In experiments on LiBiF6 (R-3), the volume is 13.55 Å³/atom (diffraction).
Task: estimate the PBEsol result for LiBiF6 (lithium hexafluorobismuthate) in P312, #149.
Answer: volume per atom 13.4 Å³/atom

Task: estimate the vdW-DF-C09 result for TiSi (titanium monosilicide) in P63/mmc, #194.
Answer: volume per atom 14.8 Å³/atom

Task: estimate the PET-OMAD-S (machine-learned potential) result for Al2As6BGa3 in P3m1, #156 (under biaxial strain of -0.8% in the (0001) plane).
Answer: volume per atom 21.0 Å³/atom

Experiment gives unstrained CCuNS (Pbca) a volume of 16.53 Å³/atom (diffraction).
Task: estimate the optPBE-vdW result for β-CCuNS in P63mc, #186 (under biaxial strain of -1% in the (10-10) plane).
Answer: volume per atom 17.6 Å³/atom

Q: What does r2SCAN+D3(BJ) give for HfSSe3Sn in P3m1, #156?
A: The volume per atom is 24.8 Å³/atom.

Q: What does AM05 give for Ag4SnIn in P4/mmm?
A: The volume per atom is 18.8 Å³/atom.

Task: estimate the MS0 result for NbPt4 in I4/m, #87.
Answer: volume per atom 15.1 Å³/atom

Q: What does SevenNet-0 (machine-learned potential) give for Ru4Sc3W in P4/mmm, #123?
A: The volume per atom is 16.2 Å³/atom.